Computed values

1. rhombohedral Zr-V-Al compound Zr2VAl3 in R-3m, rhombohedral, +2.4% uniaxial strain along [0001], other dimensions held: PBEsol+DMFT largest screened d-shell local moment in the paramagnetic phase 1.015 μ_B, highest instantaneous on-site magnetic moment of the d electrons 2.179 μ_B, ratio of the quasiparticle effective mass to the band mass 1.507
2. hexagonal strontium palladium arsenide (SrPdAs) in P63/mmc, hexagonal: r2SCAN meta-GGA density of states within about 0.2 eV of the Fermi energy 0.646 states/eV per atom
3. tetragonal Y-Pd-Al compound YPd6Al in P4/mmm, tetragonal: DFT (PBEsol) enthalpy of formation -0.74 eV per atom
4. 8H-carborundum in P63mc, hexagonal, +1.5% uniaxial strain along [0001]: GFN1-xTB (tight binding) atomic volume 11.4 Å^3/atom; vs lab value: unstrained SiC (8-layer polytype, P63mc): volume = 10.34 Å³/atom (diffraction)
5. orthorhombic tantalum tungsten arsenide (TaWAs2) in Imm2, orthorhombic: DFT-LDA atomic volume 16.1 Å^3/atom
6. NbPtCu4 in F-43m: r2SCAN meta-GGA density of states within about 0.2 eV of the Fermi energy 0.573 states/eV per atom
7. monoclinic GaAl3N3As in Pm, monoclinic, +1.6% uniaxial strain along [100]: DFT-LDA density of states within about 0.2 eV of the Fermi energy 0.076 states/eV per atom, energy relative to the unstrained structure 2.432 meV per atom, applied uniaxial stress (σ > 0 for tension) 3.848 GPa
8. monoclinic GeSi2C3 in Cm, monoclinic, +2% biaxial strain in the (001) plane, other dimensions held: HSE03 calculated minimum direct band gap 2.315 eV
9. Li2CaZnSb2 in P-4m2: DFT (PBEsol) harmonic average of the effective mass of holes over crystal directions 0.281 m0, GH 16.11 GPa, isotropic Young's modulus in the Voigt–Reuss–Hill (VRH) scheme 42.25 GPa, C11 64.87 GPa, C12 20.24 GPa
10. Sc2YGaN4 in R3m: vdW-DF3-opt1 calculated VBM–CBM gap 0.51 eV
11. monoclinic Nb-Co-Ni-Al compound Nb2Co2NiAl in P2/m, monoclinic: DFT (PBEsol) atomic volume 13.1 Å^3/atom
12. cubic Ta-In compound Ta3In in Pm-3n, cubic: HSE12s density of states within about 0.2 eV of the Fermi energy 1.228 states/eV per atom
13. trigonal strontium calcium oxide (Sr2CaO3) in P-3m1, trigonal, +0.5% biaxial strain in the (0001) plane: DFT (PBEsol) (remark: without LO-TO splitting) maximum zone-center phonon frequency (no LO-TO splitting) 462 cm^-1
14. MgCdZn2Se2S2 in C2: HISS calculated minimum direct band gap 3.244 eV
15. orthorhombic Sc-Ni-Al compound ScNi4Al in Cmmm, orthorhombic: HSE06 hybrid DFT atomic volume 13.0 Å^3/atom
16. tetragonal lithium sodium molybdenum selenide (LiNaMoSe4) in I-4, tetragonal: r2SCAN meta-GGA (remark: without LO-TO splitting) maximum zone-center phonon frequency (no LO-TO splitting) 350 cm^-1